DFT results

L21 MnCo<sub>2</sub>Al, biaxially strained by +1.5% in the (001) plane by TASK => average DOS within approximately ±0.2 eV of the Fermi level 0.692 states/eV per atom, ⟨v<sub>F</sub>⟩ 3.208 10⁵ m/s, spin polarization near the Fermi level -39.10 %, largest atomic spin magnetic moment 3.338 Bohr magnetons
Hf2OsPdP2 in P-4m2 by DFT-HSE06 => formation energy -0.8 eV atom⁻¹
Co2PtNiSi2 in P-4m2 by rSCAN => mean atomic volume 13 Å^3/atom
AlB2-type ZrB2 in P6/mmm, -1% uniaxial strain along [0001] by DFT-HSE06 => average DOS within approximately ±0.2 eV of the Fermi level 0.083 states/eV per atom, E<sub>strained</sub> − E<sub>unstrained</sub> 1.368 meV per atom, uniaxial tensile stress (negative in compression) -4.358 GPa
bcc Fe by DFT-r2SCAN => average DOS within approximately ±0.2 eV of the Fermi level 0.624 states/eV per atom, ⟨v<sub>F</sub>⟩ 5.131 10⁵ m/s, spin polarization near the Fermi level -64.34 %, largest atomic spin magnetic moment 2.810 Bohr magnetons; vs experimental value: ordered moment = 2.2 μB (for Fe, polarized neutron diffraction)
MgCd2Sn3O6 in P4mm by r2SCAN+rVV10 (remark: doubtful: the gap is so narrow that the bands may be crossed or inverted) => theoretical smallest valence-to-conduction band gap at the same k-point 0.813 eV
HfPtVS<sub>6</sub> in P-31c, trigonal by rev-vdW-DF2 => mean atomic volume 20 Å^3/atom
LuI<sub>3</sub> in P6<sub>3</sub>/m, hexagonal, shear strain of +3.6% between the [0001] and [11-20] directions by CHGNet 0.3.0+D3(BJ) (machine-learned potential) => E<sub>strained</sub> − E<sub>unstrained</sub> 0.591 meV per atom, shear stress 0.113 GPa
CdAs2 in I4122, +1.6% biaxial strain in the (100) plane, other dimensions held by HSEsol => theoretical band gap 0.7 eV; vs experimental value: unstrained CdAs2 (tetragonal, I4122): band gap = 1.0 eV
V10MnCuSi4 in I-42m, at 20 GPa by DFT-r2SCAN => mean atomic volume 12 Å^3/atom
Nb<sub>7</sub>Ti in I4/mmm, tetragonal by HSEsol (remark: without LO-TO splitting) => highest phonon wavenumber at q = 0 (without LO–TO splitting) 227 cm^-1
HgAlSbS in R3m by DFT-r2SCAN => mean atomic volume 28 Å^3/atom
ZrMn6Ge6 in P6/mmm, spins parallel by WC => average DOS within approximately ±0.4 eV of the Fermi level 0.497 states/eV per atom, largest atomic spin magnetic moment 2.171 Bohr magnetons; vs experimental value: ZrMn6Ge6 (P6/mmm): ordered moment = 2.06 μB (for Mn, 300 K, neutron powder diffraction)
Ba<sub>2</sub>SnBi<sub>5</sub> in I4mm, tetragonal by DFT-HSE06 => theoretical band gap 0.0 eV
Nb<sub>6</sub>CuP<sub>2</sub> in P-62m, hexagonal by DFT-HSE06 => theoretical band gap 0.0 eV
CuPbF<sub>6</sub> in R-3, rhombohedral by DFT-r2SCAN => mean atomic volume 14 Å^3/atom